When monoclinic SnIrTe₄ (space group C2/m) is calculated with r²SCAN, the cell volume per atom is 28.6 Å³ per atom.
We ran GGA-PBEsol on monoclinic SnCo₄Nb₈Sb₃ (space group Cm) (-1.2% isotropic strain within the (100) plane) and found that its cell volume per atom is 16.9 Å³ per atom.
When a 2D sheet of ordered PbSe₀.₅Te₀.₅ is calculated with GGA-PBEsol (remark: doubtful), the hole conductivity effective mass (directional harmonic mean) is 0.127 mₑ.
When cubic ordered PuAs₀.₇₅P₀.₂₅ (space group Pm3̄m) (+1.5% isotropic strain within the (001) plane) is calculated with LDA (VWN), the net magnetization is 2.49 μB/atom.
Experiment gives SnMn2 (P63/mmc) a volume of 15.23 Å³/atom (diffraction). We ran GGA-PBEsol on hexagonal SnMn₂ (space group P6̄2m) and found that its cell volume per atom is 15.8 Å³ per atom.
Measurements on unstrained TiZnO3 (R-3) find a band gap of 3.06 eV. We ran DD-RSH-CAM on ilmenite-type TiZnO₃ (space group R3̄) (-1% strain applied along the [0001] axis) and found that its theoretical min. direct gap is 6.024 eV.
When trigonal VPtHfS₆ (space group P312) is calculated with rMGGAC, the electronic density of states near the Fermi level (within about 0.2 eV) is 0.312 states/eV per atom, the spin polarization ratio near the Fermi energy is 99.85 % and the maximum spin magnetic moment on a single atom is 1.293 Bohr magnetons.
We ran MACE-MPA-0 (machine-learned potential) on Pd9Ni2Se (space group P4/mmm) and found that its lowest zone-centre optic mode frequency (negative when imaginary) is -55.19 cm⁻¹.
We ran PET-OMat-S (machine-learned potential) on tetragonal In₃Ni₂Mn (space group P4/mmm) (external pressure of 3 GPa) and found that its cell volume per atom is 15.8 Å³ per atom.
When Ta3Cr2Rh (space group P4/mmm) is calculated with SevenNet-l3i5 (machine-learned potential), the cell volume per atom is 15.3 Å³ per atom.
We ran r²SCAN on tetragonal CaPb₂NSb (space group P4/mmm) and found that its cell volume per atom is 24.8 Å³ per atom.
We ran r²SCAN on tetragonal Fe₉PdPt₂ (space group P4/mmm) (-0.5% strain applied along the [001] axis) and found that its electronic density of states near the Fermi level (within about 0.4 eV) is 0.861 states/eV per atom, its spin polarization ratio near the Fermi energy is -68.68 % and its maximum spin magnetic moment on a single atom is 2.977 Bohr magnetons.
When trigonal MoTa₃N₂ (space group P3̄m1) (P3̄m1-type order, 12% pairs of dissimilar atoms) is calculated with GGA-PBEsol, the cell volume per atom is 12.9 Å³ per atom.
We ran LAK on dreyerite (VBiO₄) and found that its effective mass of electrons is 1.45 mₑ.
When hexagonal VKSe₂ (space group P6₃/mmc) is calculated with DFT-LDA, the enthalpy of formation is -0.91 eV/atom.
When anti-CdCl2-type Y₂C (strained +3.6% in shear between [0001] and [112̄0]) is calculated with AM05, the electronic density of states near the Fermi level (within about 0.2 eV) is 0.920 states/eV per atom, the average Fermi velocity is 2.297 10⁵ m/s, the strain energy is 1.013 meV per atom and the shear stress σs is 0.420 GPa.